* InGa3AlBP6 (P1), arsenic at the phosphorus position (AsP) (site 5 of 6), 1 in 24: r2SCAN lattice constant a 5.413 Å, lattice constant b 6.542 Å, lattice constant c 7.604 Å, mean distance from the doped site to its 4 nearest neighbours 2.438 Å, change in volume per atom 0.442 %
* hafnium zirconium nitride HfZrN2 (P4/mmm): PBE lattice constant a 3.229 Å, lattice constant c 4.563 Å, density 10.39 g/cm³, mean distance to the nearest neighbour 2.281 Å, shortest distance between two atoms 2.281 Å
* zirconium tin oxide ZrSn3O8 (Immm), indium at the tin position (InSn) (site 2 of 2), 1 in 6: r2SCAN lattice constant a 6.481 Å, lattice constant b 6.816 Å, lattice constant c 6.819 Å, mean distance from the doped site to its 6 nearest neighbours 2.153 Å, change in volume per atom 1.493 %
* intermetallic AlIn (R-3m), zinc at the indium position (ZnIn), 1 in 16: PBE lattice constant a 3.180 Å, mean distance from the doped site to its 12 nearest neighbours 3.038 Å
* intermetallic TiTaCoAl3 (Amm2): r2SCAN lattice constant a 3.948 Å, lattice constant b 3.682 Å, lattice constant c 12.14 Å, density 6.939 g/cm³, mean distance to the nearest neighbour 2.633 Å, shortest distance between two atoms 2.575 Å
* InPS4 (C2), silicon at the phosphorus position (SiP), under +0.75% of biaxial strain in the (100) plane, 1 in 5: PBEsol lattice constant a 7.984 Å, lattice constant b 9.020 Å, lattice constant c 5.607 Å, mean distance from the doped site to its 4 nearest neighbours 2.124 Å, change in volume per atom -0.417 %
* Sn3Si5 (R3m), under +1.6% of biaxial strain in the (0001) plane: LDA lattice constant a 4.182 Å, lattice constant c 40.00 Å
* W3MoSe4Te4 (Cm): PBE+D3(BJ) lattice constant a 27.32 Å, lattice constant b 3.388 Å, lattice constant c 5.859 Å, β of the conventional cell 102.2 °
* Ga4As3P (P-43m), S substituting for P, 1 in 4: PBEsol lattice constant a 5.625 Å, mean distance from the doped site to its 4 nearest neighbours 2.471 Å, change in volume per atom 1.099 %
* calcium cadmium fluoride CaCdF4 (Pmmn): PBE lattice constant a 3.880 Å, lattice constant b 5.495 Å, lattice constant c 7.782 Å
* C14 Laves phase TaFe2, ruthenium at the iron position (RuFe) (site 2 of 2), 4.17% Ru: PBEsol (remark: doubtful) lattice constant a 4.708 Å, lattice constant c 7.772 Å, mean distance from the doped site to its 6 nearest neighbours 2.446 Å, change in volume per atom 0.934 %
* rhombohedral WS2, arsenic at the sulfur position (AsS) (site 1 of 2), 1 in 24: r²SCAN+D3(BJ) lattice constant a 3.183 Å, lattice constant c 18.35 Å, mean distance from the doped site to its 3 nearest neighbours 2.533 Å, change in volume per atom -0.374 %
* hexagonal LaCl3 (P63/m): PBE lattice constant a 7.593 Å, lattice constant c 4.372 Å, density 3.732 g/cm³, mean distance to the nearest neighbour 2.957 Å, shortest distance between two atoms 2.957 Å; vs experimental value: a = 7.483, c = 4.364 Å (hexagonal), density = 3.842 g/cm³ (hexagonal, 293 K)
* Y2PCl3 (P4/mmm), sulfur at the phosphorus position (SP), 1 in 4: PBEsol lattice constant a 5.456 Å, lattice constant c 5.228 Å, mean distance from the doped site to its 4 nearest neighbours 2.769 Å, change in volume per atom -0.606 %
* rutile HfO2 (P42/mnm), carbon at the oxygen position (CO), 1 in 16: PBEsol lattice constant a 4.871 Å, lattice constant c 3.226 Å, mean distance from the doped site to its 3 nearest neighbours 2.210 Å, change in volume per atom 1.592 %
* LiOH (P4/nmm): rev-vdW-DF2 lattice constant a 3.529 Å; vs experimental value: a = 3.553, c = 4.348 Å (298 K, X-ray powder diffraction)